Ca₃ZnF₈ [Cmmm, orthorhombic], (100) in-plane biaxial strain of -1.2% by DFT-PBEsol => computed smallest direct gap 5.597 eV
zinc-blende CdS by PW91 => computed smallest direct gap 0.996 eV [lab value: band gap = 2.4 eV (zincblende, 300 K, direct)]
Sc3AlN4 [R-3m] by optB88-vdW => computed smallest direct gap 1.528 eV
double perovskite LiBa₂ReO₆ [Fm-3m, cubic] by GW (G₀W₀@PBE) => computed smallest direct gap 3.448 eV
Rb2NiTe2 [Immm] by PBE0 => computed smallest direct gap 2.833 eV
RbAsF6 [R-3] by DFT (LDA) => computed smallest direct gap 5.484 eV
InGa₂P₃ [P3m1, trigonal] by GW (G₀W₀@LDA) => computed smallest direct gap 1.665 eV
beta-Li3PO4 [Pmn21] by DFT-PBEsol => computed smallest direct gap 6.059 eV [lab value: Li3PO4 (Pnma): optical gap = 8.37 eV (single crystal, 78 K, optical absorption edge at K = 100 cm-1)]
ScInN₂ [P4/mmm, tetragonal], uniaxially strained by +1.5% along [001], zero transverse strain by GW (G₀W₀@LDA) => computed smallest direct gap 1.596 eV
PbHfTa2Se8 [Cm] by DFT-PBEsol (remark: doubtful: the gap is so narrow that the bands may be crossed or inverted) => computed smallest direct gap 0.533 eV
ZnSnO₂ [P4mm, tetragonal], under 6 GPa pressure by HSE06@PBE => computed smallest direct gap 1.912 eV
Ga₃AlSe₆ [Cm, monoclinic] by DFT-PBE => computed smallest direct gap 0.700 eV
HfZrSe₄, free-standing 2D crystal, in-plane strain: +3%, biaxial by HSE06@PBE => computed smallest direct gap 1.776 eV
Hf₃SnO₈ [Amm2, orthorhombic] by DFT-PBE => computed smallest direct gap 2.935 eV
LaYO3 [R3c] by DFT-HSE06 => computed smallest direct gap 6.045 eV
beta-Si3N4 [P63/m], -0.5% biaxial strain in the (10-10) plane by PBE+D3 => computed smallest direct gap 4.546 eV [lab value: unstrained Si3N4 (c (cubic), Fd-3m): band gap = 4.8 eV]
ZrGeSi4N8 [R3m], +2% biaxial strain in the (11-20) plane by DFT-PBEsol => computed smallest direct gap 1.033 eV
Cu2InAlO4 [P2/m] by DFT-r2SCAN => computed smallest direct gap 1.338 eV
TiSi₂O₆ [C2, monoclinic], (001) in-plane biaxial strain of +1.5% by HSE03 => computed smallest direct gap 5.546 eV
CdZnSeTe [R3m, rhombohedral], (10-10) in-plane biaxial strain of -3.6% by HSE06+D3(BJ)-ATM => computed smallest direct gap 1.501 eV
cristobalite-like BPO₄ by mBJ => computed smallest direct gap 10.32 eV
In₄GaSb₃P₂ [Imm2, orthorhombic] by r2SCANh => computed smallest direct gap 0.642 eV
LuAl₃O₆ [R3, rhombohedral], (11-20) in-plane biaxial strain of +2.25% by HSE06@PBE => computed smallest direct gap 6.573 eV
YScGaN₃ [P3m1, trigonal], using the YScInN₃ cell parameters by GW (G₀W₀@LDA) => computed smallest direct gap 2.484 eV
Sn₃S₅Se [P3m1, trigonal] by optB88-vdW => computed smallest direct gap 1.127 eV
GaAlN₂ [Pmn2₁, orthorhombic] by HSE03 => computed smallest direct gap 3.640 eV
orthorhombic perovskite BaTiO₃, (001) in-plane biaxial strain of -1% by GLLB-SC => computed smallest direct gap 4.776 eV [lab value: unstrained BaTiO3 (tetragonal, P4mm): smallest direct gap = 3.13 eV (single crystal, 298 K, from k^2 extrapolation, optical absorption edge)]
Ba₂Hf₇Se₁₆ [R-3, rhombohedral] by DFT (LDA) => computed smallest direct gap 1.287 eV
Sc₂InGaS₆ [Cm, monoclinic], under biaxial strain of +2% in the (001) plane, other dimensions fixed by DFT-PBEsol => computed smallest direct gap 1.705 eV
Na₂BaMgP₂O₈ [P-3, trigonal], under biaxial strain of -2.25% in the (0001) plane, other dimensions fixed by PBE+D3 => computed smallest direct gap 5.576 eV
Cs6AuCuO2 [P-6m2], -0.5% biaxial strain in the (0001) plane by RPBE+D3 => computed smallest direct gap 1.663 eV
PtZnO2 [P4/nmm] by HSE06@PBE => computed smallest direct gap 2.147 eV